Computed values

HgBe2S3 (P63mc) by DFT (PBE) => energy of formation -0.6 eV/atom
BiPN2F2, sheet by DFT (PBEsol) => ionization energy 5.4 eV
face-centered cubic Ru by DFT (PBEsol) => volume 13 Å³/atom; vs lab value: Ru (P63/mmc): volume = 13.55 Å³/atom (diffraction)
cubic CoZrF$_{6}$ by hybrid DFT (HSE06) => net moment 0.4 μB/atom
Pd2Se3S (Pc), at 3 GPa by rev-vdW-DF2 => longest distance from S to its first shell of neighbours 2.525 Å, change in volume -8.470 %
Li$_{2}$TaNbS$_{6}$ (R3) by HSE06@PBE => calculated band gap 1.8 eV
NaInO2 (R-3m), -1% uniaxial strain along [11-20] by DFT (PBEsol) => mean electron mass 0.27 m_e
W2Se3Te (P-3m1), P-3m1 order with 5% unlike pairs by PET-OMat-S+D3(BJ) (machine-learned potential) => energy of formation -0.4 eV/atom